| compound | space group | system | measured | functional | remark | result |
|---|---|---|---|---|---|---|
| Cs2InCrI6 | Fm-3m | - | - | LDA | not the ground state | volume 38.5 Å³/atom |
| CrRhPtPd | P4mm | +3% biaxial strain in the (100) plane | - | r2SCAN | - | volume 14.9 Å³/atom |
| Rb₄CuAu₃O₈ | Cm, monoclinic | 0.5 GPa | - | PET-OMAD-S (machine-learned potential) | - | volume 20.6 Å³/atom |
| Lu₂O₃ (lutetium oxide) | Cmcm, orthorhombic | (010) in-plane biaxial strain of -3% | unstrained Lu2O3 (I213): volume 13.94 Å³/atom (diffraction) | r2SCAN | - | volume 12.2 Å³/atom |
| TaWIr₆ | P6̄m2, hexagonal | (0001) in-plane biaxial strain of +1% | - | r2SCAN | - | volume 14.9 Å³/atom |
| ZrAuSn | P63mc | - | - | PBEsol | - | volume 20.3 Å³/atom |
| CoI3 | C2/m | -1.6% uniaxial strain along [010] | - | SCAN0 | - | calculated band gap 2.46 eV |
| HfTiSi₄C₆ | Cm, monoclinic | - | - | r2SCAN | - | mean electron effective mass 0.36 m_e |
| Zr₃TiSe₄ | Fdd2, orthorhombic | (100) plane strained biaxially by -2.4%, remaining dimensions unchanged | - | r2SCAN | - | mean distance to the nearest neighbour 2.650 Å; shortest distance from Se to its first shell of neighbours 2.634 Å; longest distance from Se to its first shell of neighbours 2.731 Å |
| LiInGa₄Se₈ | P4̄2m, tetragonal | - | - | PBEsol0 | - | calculated smallest direct gap 2.419 eV |
| La₃In₂Ge₄ | C2/m, monoclinic | - | - | PBEsol | - | density of states within about 0.2 eV of the Fermi level 0.432 states/eV per atom |
| CoIrGe₂ | P2₁, monoclinic | +0.8% axial strain in the [001] direction | - | r2SCAN | - | lattice constant a 4.769 Å; lattice constant b 4.770 Å; lattice constant c 4.857 Å; density 11.92 g/cm³; mean distance to the nearest neighbour 2.348 Å; shortest distance from Co to its first shell of neighbours 2.311 Å |
| SnSi8C | R3m | - | - | PBEsol | - | formation energy 0.28 eV/atom |
| MgSn3Se3Te | Pmm2 | - | - | PBEsol | - | formation energy -0.55 eV/atom |
| Ga2AlN3 | P3m1 | +1% biaxial strain in the (0001) plane | Ga2AlN3 (alloy, P63mc): band gap 4.09 eV (film, photoluminescence peak) | PBEsol | - | calculated band gap 2.35 eV |
| kiddcreekite (Cu₆SnWS₈) | - | - | - | MACE-MPA-0 (machine-learned potential) | without LO-TO splitting | highest zone-center phonon frequency 416 cm-1 |
| Hg5S2Se2Te | C2/m | on the lattice of Pb5S2Se2Te | - | HSE06 | doubtful: a control may not isolate what it is meant to, or may not be quite as described | density of states within about 0.2 eV of the Fermi level 0.080 states/eV per atom |
| CaLa₂HfO₆ | R3̄, rhombohedral | - | - | MACE-MPA-0 (machine-learned potential) | - | formation energy -3.55 eV/atom |
| Pd₅Mg | C2/m, monoclinic | - | - | PET-OMat-S (machine-learned potential) | without LO-TO splitting | highest zone-center phonon frequency 251 cm-1 |
| Zn₂La₃YO₈ | Amm2, orthorhombic | - | - | MACE-MPA-0 (machine-learned potential) | - | volume 13.7 Å³/atom |
| NaICl2 | P63/mmc | - | - | PBEsol | without LO-TO splitting | highest zone-center phonon frequency 291 cm-1 |
| CdMnSi | P4/nmm, tetragonal | - | - | HSE06 | not the ground state; without LO-TO splitting | highest zone-center phonon frequency 289 cm-1 |
| UNi₅ | F4̄3m, cubic | (001) in-plane biaxial strain of +1% | unstrained UNi5 (face-centered cubic, F-43m): density 11.31 g/cm³ | r2SCAN | - | density 11.66 g/cm³; mean distance to the nearest neighbour 2.484 Å; shortest distance from U to its first shell of neighbours 2.760 Å; longest distance from U to its first shell of neighbours 2.908 Å; strain normal to the (001) plane -1.102 % |
| KNaBeGeBr₆ | R3, rhombohedral | in the unit cell of KNaBeGeCl₆ | - | HSE06 | - | mean electron effective mass 0.97 m_e |
| RbYbSe₂ | R3̄m, rhombohedral | (0001) in-plane biaxial strain of -1% | - | HSE06 | 4f levels left out | calculated smallest direct gap 3.515 eV; energy relative to the unstrained cell 1.619 meV/atom; mean in-plane stress, positive in tension -0.899 GPa |
| Ba₃AlO₄F | I4/mcm, tetragonal | - | - | SevenNet-l3i5 (machine-learned potential) | - | volume 17.4 Å³/atom |
| Ag₄Ge₂S₄TeSe | Cm, monoclinic | (001) in-plane biaxial strain of +2% | - | PBEsol | doubtful: the gap is so narrow that the bands may be inverted | mean electron effective mass 0.07 m_e |
| CH₃Br | P2₁/c, monoclinic | - | - | SOGGA11 | - | calculated smallest direct gap 4.867 eV |
| SrCrO2 | P4/mmm | +2% biaxial strain in the (100) plane | - | PBEsol+SOC | - | largest spin moment on one atom 3.069 μB; largest orbital moment on one atom, in size 0.035 μB |
| Si (silicon) | C2/m, monoclinic | (010) plane strained biaxially by +3.6%, remaining dimensions unchanged | unstrained Si (cubic, Fd-3m): band gap 1.12 eV (298 K) | DD-r²SCANH | - | calculated band gap 1.18 eV |
| Ir₇Ni | Fm3̄m, cubic | - | - | PBEsol+SOC | - | density of states within about 0.2 eV of the Fermi level 1.144 states/eV per atom; largest spin moment on one atom 0.740 μB; largest orbital moment on one atom, in size 0.023 μB |
| Ga₂B₂As₃Sb | P3m1, trigonal | (101̄0) in-plane biaxial strain of -1% | - | PBEsol+D3(BJ) | - | calculated band gap 0.00 eV |